First-principles data

crystal & symmetry & theory & result & lab value \\
\hline
Fe6Ge2Si & P-62m, No. 189 & r2SCAN & logarithmic volume derivative of the magnetic moment 0.59; incompressibility K 172 GPa & - \\
CdIn2Te3Se & P1, No. 1 & r2SCAN+rVV10 & convex hull distance ΔE_hull 7 meV/atom; cohesion energy 2.93 eV atom⁻¹; density ρ 5.67 g/cc; ΔH_f (incl. SOC) -0.522 eV atom⁻¹ & - \\
Pd4Te & Fdd2, No. 43 & r2SCAN & CIE L* 80; CIELAB a* -2; CIELAB b* (+ yellow, − blue) 6; CIE 1976 a,b chroma 6 & - \\
Pd6GaSb & P4/mmm, No. 123 & r2SCAN & imaginary dielectric function ε_2 (interband only) at 3 eV 13; imaginary dielectric function ε_2 (interband only) at 5 eV 5.9 & - \\
LaSc5Ir4 & P4/mmm, No. 123 & r2SCAN & reflectance at 450 nm 45 %; reflectance at 550 nm 55 %; reflectance at 633 nm 62 %; reflectance at 650 nm 63 % & - \\
ScZr2Ru3 & P4/mmm, No. 123 & r2SCAN & CIE L* 75; CIELAB a* 5; CIELAB b* (+ yellow, − blue) 2; CIE 1976 a,b chroma 5 & - \\
Co2(PO4)Cl & C2/c, No. 15 & r2SCAN+U & mean atomic volume 13.1 Å^3/atom & volume 13.02 Å³/atom (diffraction) \\
CsPb2VBr8 & P-1, No. 2 & HSE06 & computed bandgap energy 2.47 eV & - \\
HfRuSn & Pnma & r2SCAN & principal EFG component V_zz at the Hf site -16.7 ×10²¹ V/m²; asymmetry parameter of the electric field gradient at Hf 0.33; absolute value of the nuclear quadrupole coupling constant of hafnium 1362 MHz; highest pure quadrupole resonance frequency of hafnium 289 MHz; principal EFG component V_zz at the Ru site -7.53 ×10²¹ V/m²; asymmetry parameter of the electric field gradient at Ru 0.75 & - \\
Ba2Pd2Sn & C2/c, No. 15 & r2SCAN & CIE L* 76; CIELAB a* -2; CIELAB b* (+ yellow, − blue) 8; CIE 1976 a,b chroma 8 & - \\
ScZr5 & Cm & r2SCAN & bulk modulus B_0 88 GPa & - \\
Sr3GaAl3 & C2/m, No. 12 & r2SCAN & average interband contribution to Im(ε) in the 800–2500 nm range 24 & - \\